Calculated properties

Compound & Space group & Theory & Remark & Highest zone-center phonon frequency [cm⁻¹] & lab value \\
\hline
boron nitride & F4̄3m, cubic & vdW-DF2 & without LO-TO splitting & 978 & highest zone-centre phonon = 1054 cm⁻¹ \\
tetragonal barium molybdate & - & optB86b-vdW & without LO-TO splitting & 879 & highest zone-centre phonon = 892 cm⁻¹ (spontaneous Raman) \\
Ru₂USi₂ & I4/mmm, tetragonal & PBEsol & without LO-TO splitting & 465 & highest zone-centre phonon = 434 cm⁻¹ (body-centred tetragonal, single crystal, 300 K, Raman scattering) \\
Sn₄As₃ & R3̄m, rhombohedral & rVV10 & without LO-TO splitting & 159 & Sn4As3 (R3m): highest zone-centre phonon = 178 cm⁻¹ (single crystal, polarized Raman) \\
diamond-cubic Ge & Fd-3m & PET-OMat, harmonic, on a structure that the potential relaxed and DFT didn't & without LO-TO splitting & 277 & highest zone-centre phonon = 300 cm⁻¹ (at room temperature, by Raman spectroscopy, on intrinsic Ge) \\
cubic strontium chloride & - & vdW-DF3-opt2 & without LO-TO splitting & 186 & - \\
CdI2-type zirconium diselenide & - & PET-MAD, harmonic, on a structure that the potential relaxed and DFT didn't & without LO-TO splitting & 250 & - \\
pyrochlore lanthanum hafnium oxide & - & revPBE & without LO-TO splitting & 717 & highest zone-centre phonon = 755 cm⁻¹ (pyrochlore, powder, highest Raman-active mode, F2g, Raman spectroscopy) \\
cubic silicon pyrophosphate & Pa3̄, cubic & revTPSS & without LO-TO splitting & 1332 & highest zone-centre phonon = 1234 cm⁻¹ (cubic, polycrystal, Ag mode, Raman spectroscopy) \\
rocksalt calcium sulphide & - & vdW-DF3-opt2 & without LO-TO splitting & 234 & highest zone-centre phonon = 229 cm⁻¹ (single crystal, infrared reflection) \\
B4 zinc(II) oxide & - & BLYP & without LO-TO splitting & 498 & highest zone-centre phonon = 551.7 cm⁻¹ (single crystal, 10 K, inelastic neutron scattering) \\
iron phosphorus trisulfide & C2/m, monoclinic & revPBE & without LO-TO splitting & 547 & highest zone-centre phonon = 580 cm⁻¹ (at room temperature, by Raman scattering, on a single crystal) \\